{"compound": "Pb3SnO6", "space_group": "R-3", "system": "P = 6 GPa", "method": "WC", "calculated energy gap [eV]": 1.07}
{"compound": "B3As2Sb", "space_group": "I-4m2", "system": "+2.25% shear deformation between [001] and [110]", "method": "HSE", "calculated energy gap [eV]": 1.45}
{"compound": "SrPdCu4", "space_group": "F-43m", "method": "GGA-PBEsol", "calculated energy gap [eV]": 0.00}
{"compound": "PdNiF6", "space_group": "R-3", "method": "PBEsol+SOC", "calculated energy gap [eV]": 0.73}
{"compound": "SrMg", "space_group": "Pmma", "method": "AM05", "calculated energy gap [eV]": 0.00}
{"compound": "SrLuAgSe3", "space_group": "Cmcm", "method": "HSE12+SOC", "calculated energy gap [eV]": 2.42}
{"compound": "plumbic chloride", "space_group": "C2/c", "system": "P = 4.5 GPa", "method": "HSE06+D3(BJ)", "calculated energy gap [eV]": 2.72}
{"compound": "Mg2ScCu3", "space_group": "P4/mmm", "method": "LDA", "calculated energy gap [eV]": 0.00}
{"compound": "heazlewoodite (nickel subsulphide)", "method": "HISS", "calculated energy gap [eV]": 0.00, "measured": "band gap 0 eV (a metal, no gap)"}
{"compound": "Sr2AgZn", "space_group": "P4/mmm", "method": "HSE", "calculated energy gap [eV]": 0.00}
{"compound": "TiSi2", "space_group": "P6422", "method": "PBEsol+DMFT", "calculated energy gap [eV]": 0.00, "measured": "TiSi2 (face-centred orthorhombic, Fddd): band gap 0 eV (a metal, no gap)"}
{"compound": "rubidium iodate", "space_group": "Pmn21", "method": "HSE", "calculated energy gap [eV]": 4.11, "measured": "RbIO3 (R3m): optical gap 4.0 eV (at an unstated temperature)"}
{"compound": "YAgS2", "space_group": "Pmm2", "system": "at the lattice parameters of YAgSe2", "method": "HSE", "calculated energy gap [eV]": 0.98}
{"compound": "Rb2K2OBr2", "space_group": "I4/mmm", "method": "r²SCAN", "calculated energy gap [eV]": 1.31}
{"compound": "SrNiTeO6", "space_group": "P312", "system": "biaxially strained by +1.2% in the (0001) plane", "method": "HSE", "calculated energy gap [eV]": 3.13}
{"compound": "Ca4PbTe5", "space_group": "I4/mmm", "system": "+5.4% shear deformation between [100] and [001]", "method": "AM05", "calculated energy gap [eV]": 1.29}
{"compound": "Sc2InGa3N6", "space_group": "Pm", "method": "GW (G₀W₀@HSE06)", "calculated energy gap [eV]": 1.65}
{"compound": "MgZn5Se4Te2", "space_group": "P31m", "method": "B3PW91", "calculated energy gap [eV]": 2.62}
{"compound": "2H-AuAlO2", "space_group": "P63/mmc", "method": "HISS", "calculated energy gap [eV]": 2.60}
{"compound": "TiGeAs", "space_group": "I4mm", "method": "optB88-vdW", "calculated energy gap [eV]": 0.00}
{"compound": "Pt3Au2Cu", "space_group": "P-3m1", "system": "-1.5% axial strain in the [1-100] direction", "method": "HSEsol", "calculated energy gap [eV]": 0.00}
{"compound": "wurtzite GaN", "space_group": "P63mc", "method": "M06-SX", "calculated energy gap [eV]": 3.58, "measured": "band gap 3.4 eV (wurtzite, optical)"}
{"compound": "Ga2Se5", "space_group": "I4/m", "method": "rSCAN", "calculated energy gap [eV]": 1.89}
{"compound": "ZnCdSSe", "space_group": "Cm", "system": "P = 0.5 GPa", "method": "evGW@r2SCAN", "calculated energy gap [eV]": 2.60, "measured": "Cd0.5Zn0.5S0.5Se0.5 (wurtzite, P63mc): band gap 2.45 eV (film, 300 K, optical transmission)"}